Computed values

crystal, space group, case, experiment, functional, remark, result
VO2(R), -, "(001) face, 5.6 Å thick", -, WC, -, density of states within about 0.2 eV of the Fermi energy 0.467 states/eV per atom; spin polarization P close to the Fermi level 99.21 %; maximum local spin moment 1.095 μB
InGa2Al3P6, "Pm, No. 6", "germanium substitutional on gallium (site 2 of 2), site fraction 1/4", -, PBEsol, doubtful, substitution energy E_sub 1.47 eV
Sb2SeTe2, "R3m, No. 160", "atomically thin sheet, 1-layer", "bulk Sb2SeTe2 (alloy, R-3m): band gap = 0.24 eV (300 K, infrared transmission)", HSE06, -, calculated Eg 1.14 eV
Sn2Si4C5Ge, "P3m1, No. 156", "neutral hydrogen at an interstitial site, 36-atom host supercell, chemical potentials taken from the elemental phases", -, vdW-DF-cx, doubtful: it includes the strain energy of another functional's geometry, E_f 0.39 eV
TiNbO4(100) slab, "Cmmm, No. 65", 9.9 Å thick, -, PBE, -, work function Φ 4.79 eV
FeTi2S4(001) slab, "C2/m, No. 12", 15.2 Å thick, -, SevenNet-0 (machine-learned potential), -, specific surface energy 1.31 J/m^2
AlNi, "C2/m, No. 12", -, -, PBEsol, -, density of states within about 0.4 eV of the Fermi energy 0.444 states/eV per atom
HfVS4, "P2/c, No. 13", "atomically thin sheet, 1-layer", -, PBE+D3(BJ), -, work function Φ 5.78 eV
A-type Y2O3, "P-3m1, No. 164", "nitrogen substitutional on oxygen (6-fold site), (0001)-oriented, in-plane biaxial strain of +1%, 1 of 18 sites doped", -, SevenNet-0+D3(BJ) (machine-learned potential), -, substitution energy E_sub 4.62 eV
Ta2Sn2S6TeSe, P3m1, -, -, rVV10, -, volume 23.4 A^3/atom
HfZrCN, P21/m, "(010) surface, 4.9 Å film", -, PBEsol, -, average nearest-neighbor distance ⟨dNN⟩ 2.202 Å; z_max − z_min of the slab's atomic positions 3.290 Å; smallest interatomic separation 2.141 Å
ZrMoN2, "P-6m2, No. 187", "neutral zirconium vacancy, 36-atom host supercell, chemical potentials taken from the elemental phases", -, PBEsol, -, E_f 1.61 eV